[HSE06 hybrid DFT] scandium indium aluminum nitride ScIn2AlN4 [R3m], (0001) in-plane biaxial strain of +2%, no out-of-plane cell relaxation: computed bandgap energy = 2.5 eV
[PET-OMat-S (machine-learned potential)] tungsten tantalum carbide WTa5C6 [C222]: Voigt–Reuss–Hill shear modulus = 50.60 GPa, Hill Young's modulus E_H = 141.2 GPa, Poisson's ratio (Hill) = 0.395, aggregate compressional wave velocity V_P = 5.030 km/s, transverse wave speed c_T in a polycrystalline solid = 2.095 km/s, Debye temperature from elastic constants = 293.2 K
[PET-MAD-S 1.6 (machine-learned potential)] tetragonal barium tungstate, -3% (001) biaxial strain: strain energy per atom = 10.78 meV/atom, average in-plane stress (tensile positive) = -3.520 GPa
[GGA-PBEsol] barium strontium calcium telluride BaSrCa3Te5 [Cm] (remark: without LO-TO splitting): maximum zone-center phonon frequency (no LO-TO splitting) = 187 cm-1
[GGA-PBEsol] Mg-Cu compound MgCu5 [P6/mmm]: elastic stiffness c33 = 236.2 GPa, elastic stiffness c44 = 46.46 GPa, orientationally averaged unscreened plasma frequency = 6.864 eV, ab-plane unscreened plasma frequency = 6.384 eV, free-carrier plasma energy in the c direction = 7.735 eV, mean ρ_0 × λ over crystal directions = 9.235 10⁻¹⁶ Ω m²
[HSE06 hybrid DFT] B19 MoRh: computed bandgap energy = 0.0 eV; vs observed: MoRh (phase not stated): band gap = 0 eV (a metal, no gap)
[r2SCAN+D3(BJ)] Hf2TiSe3Te3 [P3m1], +3% uniaxial strain along [11-20]: ⟨ε_⊥⟩ = -0.594 %
[HSE06 hybrid DFT] B33 NiTi, -1% (001) biaxial strain: V/N = 13 Å3/atom; vs observed: unstrained NiTi (P21/m): volume = 13.70 Å³/atom (diffraction)
[rVV10] Ti2MoGe2Si4 [C222]: V/N = 15 Å3/atom
[r2SCAN meta-GGA] Au3AsTe4 [I-42m], +2.25% biaxial strain in the (001) plane: electronic DOS in a window of about ±0.2 eV centered on the Fermi energy = 0.428 states/eV per atom, strain energy per atom = 3.528 meV/atom, average in-plane stress (tensile positive) = 0.796 GPa
[HSE06 hybrid DFT] scandium bismuth telluride Sc4BiTe4 [C2/m]: V/N = 28 Å3/atom
[HSE06 hybrid DFT] BaIn2 [Imma], +0.75% biaxial strain in the (001) plane: softest optical mode frequency at q = 0 (negative if unstable) = 61.14 cm-1
[r2SCAN meta-GGA] NaAgLi2ZrO4 [Cm]: mean electronic dielectric constant ε_∞ = 3.825, long-wavelength index of refraction (isotropic average) = 1.956
[TASK] BaFeSO6 [P312]: max. atomic spin moment m_s = 2.029 μB
[WC] sodium scandium indium chloride Na2ScInCl6 [R3], same cell size and shape as Na2ScInBr6: computed min. direct gap = 3.222 eV
[r2SCAN+rVV10] ScGe2SbSe4S [Cm]: formation energy per atom = -0.7 eV per atom
[SCAN+rVV10] platinum gold antimonide Pt6AuSb [Fm-3m]: V/N = 16 Å3/atom
[GGA-PBEsol] NbRhSi [F-43m]: bulk modulus B = 201 GPa
[GGA-PBEsol] magnesium zinc cadmium oxide Mg2ZnCdO4 [I-4]: static relative permittivity = 8
[GGA-PBEsol] copper cadmium titanium sulfide Cu2CdTiS4 [I-42m], uniaxial strain ε = -1% along [100] (remark: doubtful): mean electronic dielectric constant ε_∞ = 11.19, long-wavelength index of refraction (isotropic average) = 3.345
[DFT-LDA] cesium rubidium technetium oxide CsRb2TcO4 [I-4] (remark: doubtful: it relaxed to a cell whose proportions differ from the given one's by over 8%): computed bandgap energy = 1.0 eV
[GGA-PBEsol] yttrium zinc tin nitride Y2ZnSnN4 [Pm]: density ρ = 5.579 g/cm3, mean nearest-neighbour (NN) spacing = 2.124 Å, lattice constant a = 4.742 Å, lattice constant b = 3.724 Å, c-axis length = 7.044 Å, cell angle beta (conventional cell) = 90.94 °
[r2SCAN meta-GGA] InMnP [P4/nmm]: V/N = 16 Å3/atom
[r2SCAN meta-GGA] mercury magnesium zinc sulfide Hg2Mg3ZnS6 [Cm]: computed bandgap energy = 1.5 eV
[GGA-PBEsol] Hf2TiRuN4 [P2/m] (remark: without LO-TO splitting): maximum zone-center phonon frequency (no LO-TO splitting) = 579 cm-1
[TM] zirconium aluminum carbide Zr3AlC2 [P63/mmc], same cell size and shape as Ti3AlC2: electronic DOS in a window of about ±0.4 eV centered on the Fermi energy = 0.423 states/eV per atom
[r2SCAN meta-GGA] Ti2VC2Si [P63mc]: V/N = 11 Å3/atom
[SCAN+rVV10] KHF [C2/m]: formation energy per atom = -1.9 eV per atom
[GGA-PBEsol] rubidium tin antimonide RbSnSb [R3m]: elastic stiffness c33 = 39.81 GPa, elastic stiffness c44 = 13.78 GPa, Poisson's ratio (Hill) = 0.246, aggregate compressional wave velocity V_P = 2.971 km/s, transverse wave speed c_T in a polycrystalline solid = 1.724 km/s, Debye temperature from elastic constants = 169.3 K
[r2SCAN meta-GGA] Mn-Fe-Co-Ni compound MnFe3Co2Ni2 [C222] (remark: doubtful: it relaxed to a cell whose proportions differ from the given one's by over 8%): electronic DOS in a window of about ±0.4 eV centered on the Fermi energy = 0.644 states/eV per atom, degree of spin polarisation around E_F = -56.79 %, ω_max(Γ) of the simulation cell = 327.6 cm-1, max. atomic spin moment m_s = 3.579 μB, mixing energy relative to Mn2CoNi and Fe2CoNi in the I-4m2 structure = -10.67 meV/atom
[GGA-PBEsol] Ag2HgSiTe4 [Pmn21]: computed bandgap energy = 0.0 eV
[r2SCAN meta-GGA] V-Fe-Co-Zn compound VFeCoZn [F-43m]: formation energy per atom = 0.0 eV per atom